Calculated properties

Mg substituting for Ti (next to 12 Mn and 4 Ti) in Ti3Mn8Ga (space group P3m1) (1 in 9) was studied in r2SCAN, where its lattice constant a equals 4.682 Å, its lattice constant c equals 7.715 Å, its mean distance from the doped site to its 16 nearest neighbours equals 2.788 Å and its change in volume per atom equals 0.182 %.

trigonal HfTaGaC (space group P3̄m1) was studied in r2SCAN, where its lattice constant a equals 3.194 Å, its lattice constant c equals 13.71 Å, its density equals 12.10 g/cm³, its mean distance to the nearest neighbour equals 2.371 Å and its shortest distance between two atoms equals 2.194 Å.

Experiment gives ZnS (F-43m) a = 5.41 Å (quoted from Landolt-Börnstein). Within r2SCAN, zinc blende ZnS is found to have a lattice constant a of 5.390 Å.

Pb substituting for Sb in Zr6RhSb2 (space group P31m) (1 in 6) was studied in r2SCAN, where its lattice constant a equals 7.890 Å, its lattice constant c equals 3.653 Å, its mean distance from the doped site to its 9 nearest neighbours equals 3.046 Å and its change in volume per atom equals 0.489 %.